Computed values

* hexagonal intermetallic LiTcIr2 [No. 187]: r2SCAN volume 14.0 A^3/atom
* triclinic C5H2NBrCl4 [No. 1]: r2SCAN+D4 volume 18.6 A^3/atom
* tetragonal potassium bismuth sulfide KBiS2 [No. 141]: HSE06+D3 volume 25.1 A^3/atom [measured: KBiS2 (R-3m): volume = 27.18 Å³/atom (293 K, diffraction)]
* hexagonal rubidium titanium bromide RbTiBr3 [No. 194]: r2SCAN volume 31.2 A^3/atom